tetragonal YCuAl5 in P4/mmm, tetragonal was studied in DFT (PBEsol), where its electronic density of states near the Fermi level (within about 0.2 eV) equals 0.344 states/eV per atom, its VRH shear modulus G equals 46.57 GPa, its Young's modulus (Voigt–Reuss–Hill average) equals 118.2 GPa, its C11 equals 167.0 GPa, its C12 equals 26.20 GPa and its C13 equals 56.46 GPa.
beta-Ga2O3 in C2/m was studied in PET-OMAD-S (machine-learned potential), where its VRH shear modulus G equals 73.28 GPa, its Young's modulus (Voigt–Reuss–Hill average) equals 191.5 GPa, its polycrystalline Poisson's ratio ν (Hill average) equals 0.307, its longitudinal wave speed cL in a polycrystal equals 6.684 km s⁻¹, its S-wave velocity of the polycrystalline material equals 3.528 km s⁻¹ and its elastic Debye temperature θD equals 535.0 K. Measurements on it find a shear modulus of 88 GPa (β, single crystal), a Young's modulus of 228 GPa (β, single crystal), a Poisson's ratio of 0.31 (single crystal, resonant ultrasound spectroscopy) and a Debye temperature of 738 K.
Within GAM, ScRuNiIn in F-43m is found to have a softest optical mode frequency at q = 0 (negative if unstable) of 176.2 1/cm.
trigonal SrVZnF6 in P312, trigonal was studied in ωB97X, where its largest atomic spin magnetic moment equals 2.696 μ_B.
tetragonal Zr2Ag3 in P4/nmm, tetragonal (-2% biaxial strain in the (100) plane) was studied in DFT (LDA), where its electronic density of states near the Fermi level (within about 0.2 eV) equals 0.603 states/eV per atom.
Within DFT (r2SCAN), tetragonal BaLaNb2O6 in P4/mmm, tetragonal is found to have a cell volume per atom of 13.6 Å³ per atom.
Within hybrid DFT (HSE06), hexagonal Zr2N2Te in P63/mmc, hexagonal (-2% biaxial strain in the (0001) plane) (remark: without LO-TO splitting) is found to have a highest phonon wavenumber at q = 0 (without LO–TO splitting) of 599 1/cm.
rhombohedral GdYIr3Ga in R3m, rhombohedral (at 8 GPa) was studied in DFT (PBEsol), where its cell volume per atom equals 16.9 Å³ per atom.
rhombohedral SrNiF6 in R-3m, rhombohedral was studied in hybrid DFT (HSE06), where its cell volume per atom equals 12.4 Å³ per atom. When it is measured, the volume is 12.02 Å³/atom (diffraction).
orthorhombic CaRhAg in Imma, orthorhombic was studied in MACE-MPA-0 (machine-learned potential), where its softest optical mode frequency at q = 0 (negative if unstable) equals 57.73 1/cm.
2H-TaS2 in P63/mmc, hexagonal (+1.5% uniaxial strain along [1-100]) was studied in r2SCAN-L, where its electronic density of states near the Fermi level (within about 0.2 eV) equals 0.812 states/eV per atom.
Cs2K2BeAs2 in R-3m was studied in DFT (PBEsol), where its C33 equals 34.76 GPa, its C44 equals 2.41 GPa and its polycrystalline Poisson's ratio ν (Hill average) equals 0.351.
Within GAM, tetragonal Ba2Sr2P2O in I4/mmm, tetragonal is found to have a directionally averaged hole effective mass (harmonic mean) of 0.357 m₀, a VRH shear modulus G of 28.31 GPa, a Young's modulus (Voigt–Reuss–Hill average) of 69.85 GPa, a C11 of 93.44 GPa and a C12 of 20.53 GPa.
Within optPBE-vdW, cubic Ti3InB in Pm-3m, cubic is found to have a polycrystalline Poisson's ratio ν (Hill average) of 0.208, a longitudinal wave speed cL in a polycrystal of 6.647 km s⁻¹, a S-wave velocity of the polycrystalline material of 4.034 km s⁻¹ and an elastic Debye temperature θD of 522.8 K.
trigonal TaRe3S4Se4 in P3m1, trigonal was studied in DFT (LDA), where its electronic density of states near the Fermi level (within about 0.4 eV) equals 0.757 states/eV per atom and its largest atomic spin magnetic moment equals 0.000 μ_B.
rhombohedral Mo2SnN in R3m, rhombohedral was studied in HSE12s, where its computed E_gap equals 0.00 eV.
Within DFT (r2SCAN), tetragonal Ga2Te5 in I4/m, tetragonal is found to have a cell volume per atom of 32.8 Å³ per atom.
Within DFT (r2SCAN), monoclinic C5Si3 in Cm, monoclinic is found to have a cell volume per atom of 9.2 Å³ per atom.
CdIn2Se4 in I-42m was studied in DFT (r2SCAN) (remark: without LO-TO splitting), where its highest phonon wavenumber at q = 0 (without LO–TO splitting) equals 213 1/cm.
1T-HfSe2 in P-3m1 (-1.5% uniaxial strain along [11-20], other dimensions held) was studied in r2SCAN+D3(BJ), where its strain energy Es equals 2.435 meV atom⁻¹ and its uniaxial stress σ (positive in tension) equals -2.007 GPa.
tetragonal ordered Al0.5In0.5O in I4mm, tetragonal was studied in DFT (PBEsol), where its maximum zone-centre phonon frequency ω_max of the modelled cell equals 695.5 1/cm and its excess enthalpy over a mechanical mixture of I4/mmm InO and I4/mmm AlO equals -38.52 meV atom⁻¹.
Within hybrid DFT (HSE06), monoclinic Al3PAsSb in Cm, monoclinic (+6.75% shear strain between [010] and [001]) is found to have a computed E_gap of 1.03 eV.
Within r2SCAN+D3(BJ), HfZrSe2Te2 in C2/m (-2.4% biaxial strain in the (100) plane, other dimensions held) is found to have a softest optical mode frequency at q = 0 (negative if unstable) of 66.08 1/cm.
LaMnFeGe2 in I-4m2 was studied in LAK, where its electronic density of states near the Fermi level (within about 0.2 eV) equals 0.549 states/eV per atom, its spin polarization ratio near the Fermi energy equals -48.26 % and its largest atomic spin magnetic moment equals 3.781 μ_B.